DFT results

Formula & Space group & System & Method & Remark & Result & measured \\
\hline
Hf2V3Pt & R-3m & -0.75% uniaxial strain along [0001] & PBEsol & - & lowest zone-center optical phonon frequency (negative if imaginary) 114.6 cm⁻¹ & - \\
Au₂AgNiIn₂ & C2, monoclinic & +2% isotropic strain within the (010) plane & r2SCAN & - & DOS within ~0.2 eV of EF 0.407 states/eV per atom; energy relative to the unstrained structure 4.410 meV atom⁻¹; direction-averaged in-plane stress σip (positive for tension) 1.749 GPa & - \\
Li₃BiS₄ & I-42m, tetragonal & - & HSE06 & - & c13 25.07 GPa; c33 41.06 GPa; c44 20.51 GPa; ν_VRH 0.300; longitudinal acoustic velocity (polycrystalline average) 3.804 km/s; aggregate shear-wave velocity VS 2.034 km/s & - \\
Hg₆S₃Se₂Te & P31m, trigonal & - & PET-OMat-S (machine-learned potential) & - & bulk modulus 43 GPa & - \\
YCuSnSe₃ & Ama2, orthorhombic & - & r2SCAN & - & harmonic mean of the directional hole effective masses 1.108 m_e; Hill shear modulus 19.38 GPa; Hill Young's modulus EH 49.65 GPa; max. Γ phonon freq. (computed cell) 205.4 cm⁻¹; ν_VRH 0.281; longitudinal acoustic velocity (polycrystalline average) 3.340 km/s & - \\
MgTlAsCl₆ & P312, trigonal & - & RS-DDH & - & computed electronic band gap 4.92 eV & - \\
LiCu₂Si & Fm-3m, cubic & - & LDA & - & DOS within ~0.2 eV of EF 0.213 states/eV per atom; ⟨vF⟩ 10.95 10⁵ m/s & - \\
NiCuZnAl & P4mm, tetragonal & cell parameters taken from PdCuZnAl & r2SCAN & - & ρ(300 K) 8.8 μΩ-cm & - \\
HfMo₂SiC₄ & P3m1, trigonal & - & PBEsol & - & DOS within ~0.2 eV of EF 0.225 states/eV per atom; Hill shear modulus 51.37 GPa; Hill Young's modulus EH 142.2 GPa; c11 298.4 GPa; c12 195.6 GPa; c13 150.6 GPa & - \\
Ca₃SiO₅ & P-43m, cubic & - & DD-PBE0 & - & computed electronic band gap 6.30 eV & - \\
BaInGa₃ & I-4m2, tetragonal & +1% isotropic strain within the (001) plane & r2SCAN & without LO-TO splitting & highest Γ-point phonon frequency 198 cm⁻¹ & - \\
Ca₂Si₃ & Immm, orthorhombic & - & HISS & - & DOS within ~0.2 eV of EF 0.300 states/eV per atom & - \\
Cu2ZnSiSeSTe2 & Cm & - & r2SCAN & - & max. Γ phonon freq. (computed cell) 419.8 cm⁻¹; enthalpy of mixing ΔH_mix from the Fmm2 end members Cu₂ZnSiS₂Te₂ and Cu₂ZnSiSe₂Te₂ -1.240 meV atom⁻¹ & - \\
NaLi₃Be₂Te₃S & Cm, monoclinic & - & HISS & - & harmonic mean of the directional hole effective masses 0.538 m_e; max. Γ phonon freq. (computed cell) 567.1 cm⁻¹ & - \\
GaB₄As₂P₂Sb & P1, triclinic & - & r2SCAN & doubtful & conduction-band effective mass 0.30 m_e & - \\
SrLaLiSSe₂ & Cmcm, orthorhombic & - & r2SCAN & - & harmonic mean of the directional hole effective masses 0.792 m_e & - \\
TiW₂Co & Imm2, orthorhombic & - & PBEsol & - & volume 14.3 Å³/atom & - \\
SrMgPdZn & R3m, rhombohedral & - & MACE-MPA-0 (machine-learned potential) & - & Hill shear modulus 15.42 GPa; Hill Young's modulus EH 39.80 GPa; c11 71.41 GPa; c12 38.94 GPa; c13 11.79 GPa; c33 40.44 GPa & - \\
PdTeI2 & P21/m & - & r2SCAN+D3(BJ) & - & volume 30.8 Å³/atom & - \\
Ag₄Pd₄Ge & I4/mmm, tetragonal & - & r2SCAN & without LO-TO splitting & highest Γ-point phonon frequency 187 cm⁻¹ & - \\
TiTe₃ & P2₁/m, monoclinic & - & rVV10 & - & volume 28.4 Å³/atom & - \\
YAl₂ & P6/mmm, hexagonal & - & r2SCAN-L & doubtful & DOS within ~0.2 eV of EF 0.388 states/eV per atom & - \\
Ge₂SeS & Pmc2₁, orthorhombic & - & rVV10 & - & volume 23.6 Å³/atom & - \\
LiC2O2 & C2/m & - & HSE06 & without LO-TO splitting & highest Γ-point phonon frequency 1903 cm⁻¹ & - \\
ScAlN₂ & P-4m2, tetragonal & - & LDA & - & computed direct band gap 2.823 eV & - \\
t-ZrO₂ & - & -1% isotropic strain within the (100) plane & PBEsol & - & energy relative to the unstrained structure 2.363 meV atom⁻¹; direction-averaged in-plane stress σip (positive for tension) -3.120 GPa & - \\
1T-PdSe₂ & - & - & BEEF-vdW & - & DOS within ~0.2 eV of EF 0.433 states/eV per atom; ⟨vF⟩ 5.047 10⁵ m/s & - \\
W4Ru & I4/m & - & r2SCAN+SOC & - & DOS within ~0.2 eV of EF 0.768 states/eV per atom & - \\
Mg₃Zn₂O₅ & R-3m, rhombohedral & - & PBEsol & - & ε(0) 15.5 & - \\
Pt₂Cu₃Al₃ & P-62m, hexagonal & - & HSE06 & - & DOS within ~0.2 eV of EF 0.221 states/eV per atom & - \\
bct In & - & - & PBEsol+D3(BJ) & - & volume 24.3 Å³/atom & volume 26.02 Å³/atom (diffraction) \\
NaZnAs & P-6m2, hexagonal & - & LDA & - & formation energy per atom -0.30 eV atom⁻¹ & - \\